We ran evGW0@r2SCAN on tetragonal Hg$_2$GeSe$_4$ [I$\bar{4}$2m, no. 121] and found that its calculated band gap is 1.52 eV. Measurements on Hg2GeSe4 (I-4) find a band gap of 1.17 eV (powder, UV-vis diffuse reflectance). When tetragonal Ta$_2$PdSb$_3$ [P$\bar{4}$m2, no. 115] (at the lattice parameters of Hf$_2$PdSb$_3$) is calculated with r2SCAN, the calculated band gap is 0.00 eV. When tetragonal TaCo$_4$Al$_5$ [P4/mmm, no. 123] (biaxially strained by +1% in the (001) plane) is calculated with HISS, the calculated band gap is 0.00 eV. When trigonal TiZrVS$_6$ [P3m1, no. 156] (at the lattice parameters of HfZrVS$_6$) is calculated with PBEsol, the calculated band gap is 0.00 eV.